Q: What does PBEsol give for RuAgF6 (#148) (+2.4% uniaxial strain along [0001])?
A: The volume per atom is 14.7 Å³ per atom.

Task: estimate the PBEsol result for CaFeCl5 (#15) (remark: not the ground state).
Answer: volume per atom 25.0 Å³ per atom

Task: estimate the PBEsol result for Ag2CdSnSe3Te (#40).
Answer: volume per atom 28.6 Å³ per atom

Task: estimate the r2SCAN+D3(BJ) result for C20H8N2S4 (#14) (at 1 GPa).
Answer: volume per atom 10.9 Å³ per atom
As measured, C20H8N2S4 (P21/c) at ambient pressure has a volume of 11.75 Å³/atom (173 K, diffraction).

Task: estimate the EAM (force field) result for body-centered cubic metallic silver (+3.6% uniaxial strain along [001]).
Answer: volume per atom 17.2 Å³ per atom
Experiment gives unstrained Ag (Fm-3m) a volume of 16.87 Å³/atom (diffraction).

Task: estimate the PBE0 result for plumbous oxide (#225).
Answer: volume per atom 17.6 Å³ per atom
As measured, PbO (P4/nmm) has a volume of 19.83 Å³/atom (295 K, diffraction).

Task: estimate the PBEsol result for C4H7I2NS2 (#9) (+0.8% uniaxial strain along [010]).
Answer: volume per atom 15.5 Å³ per atom
Experiment gives unstrained C4H7I2NS2 (Cc) a volume of 15.58 Å³/atom (293 K, diffraction).

Task: estimate the r2SCANh result for CdMg4SeTe4 (Imm2).
Answer: volume per atom 32.4 Å³ per atom

Task: estimate the SevenNet-0 (machine-learned potential) result for MgLa2SiO6 (#148).
Answer: volume per atom 11.4 Å³ per atom

Q: What does optB88-vdW give for AlZn2SbO6 (#146)?
A: The volume per atom is 10.6 Å³ per atom.

Task: estimate the optB88-vdW result for Zn4SeTe2S (#8) (-0.8% uniaxial strain along [001]).
Answer: volume per atom 25.1 Å³ per atom

Q: What does r2SCAN give for Ag3In2 (Fddd)?
A: The volume per atom is 20.1 Å³ per atom.

Q: What does PET-MAD-S 1.6 (machine-learned potential) give for HgPb4SSe4 (#87)?
A: The volume per atom is 28.0 Å³ per atom.

Q: What does MACE-MPA-0 (machine-learned potential) give for Hg2CdTe3 (I4/mmm)?
A: The volume per atom is 29.5 Å³ per atom.

Task: estimate the AM05 result for zinc selenogallate (#227).
Answer: volume per atom 21.7 Å³ per atom

Q: What does PBEsol give for MoGa2 (#180) (-0.75% biaxial strain in the (0001) plane)?
A: The volume per atom is 17.2 Å³ per atom.